First-principles data

Task: estimate the isotropic Eliashberg theory in r2SCAN result for RhLa2 (Pnma, No. 62) (spin-orbit: if heavy).
Answer: isotropic Eliashberg T_c 2.4 K

Task: estimate the isotropic Eliashberg theory in r2SCAN result for Pt3NiSi4 (P2_1/m, No. 11).
Answer: isotropic Eliashberg T_c 0.1 K

Task: estimate the isotropic Eliashberg theory in PBEsol result for YB2C2 (P4/mbm, No. 127).
Answer: isotropic Eliashberg T_c 1.0 K
Experiment gives it a superconducting temperature of 1 K (by heat capacity, on a textured polycrystal).

Q: What does isotropic Eliashberg theory in r2SCAN give for zeta-Ta4C3 (R-3m)?
A: The isotropic Eliashberg T_c is 0.0 K.

Task: estimate the isotropic Eliashberg theory in r2SCAN result for La2Zn15Al2 (R-3m).
Answer: isotropic Eliashberg T_c 0.0 K

Task: estimate the isotropic Eliashberg theory in r2SCAN result for Sc5SiSe5 (Cm, No. 8) (spin-orbit: if heavy).
Answer: isotropic Eliashberg T_c 0.0 K

Q: What does isotropic Eliashberg theory in r2SCAN give for AlNbTiC (P6_3mc, No. 186) (spin-orbit: if heavy)?
A: The isotropic Eliashberg T_c is 0.0 K.

Q: What does isotropic Eliashberg theory in PBEsol give for Mo3B2 (P4/mbm, No. 127)?
A: The isotropic Eliashberg T_c is 5.0 K.

Task: estimate the isotropic Eliashberg theory in r2SCAN result for Nb5ZrC6 (C2/m, No. 12).
Answer: isotropic Eliashberg T_c 12.0 K

Q: What does isotropic Eliashberg theory in r2SCAN give for Sc4S3 (Cmmm)?
A: The isotropic Eliashberg T_c is 0.1 K.

Q: What does isotropic Eliashberg theory in PBEsol give for SnAsTe3 (R3m, No. 160) (remark: relaxed again to a c axis 7% shorter than its try's)?
A: The isotropic Eliashberg T_c is 2.3 K.

Task: estimate the isotropic Eliashberg theory in r2SCAN result for B11 CuTi.
Answer: isotropic Eliashberg T_c 0.0 K

Task: estimate the isotropic Eliashberg theory in r2SCAN result for Zr4BN3 (R-3m, No. 166) (spin-orbit: if heavy).
Answer: isotropic Eliashberg T_c 10.0 K

Q: What does isotropic Eliashberg theory in r2SCAN give for Sc3SbSe2 (C2/c, No. 15)?
A: The isotropic Eliashberg T_c is 0.9 K.

Q: What does isotropic Eliashberg theory in r2SCAN give for Pd20Y3P6 (Fm-3m, No. 225)?
A: The isotropic Eliashberg T_c is 1.0 K.

Task: estimate the isotropic Eliashberg theory in PBEsol result for V6GaC4 (Cmcm).
Answer: isotropic Eliashberg T_c 0.0 K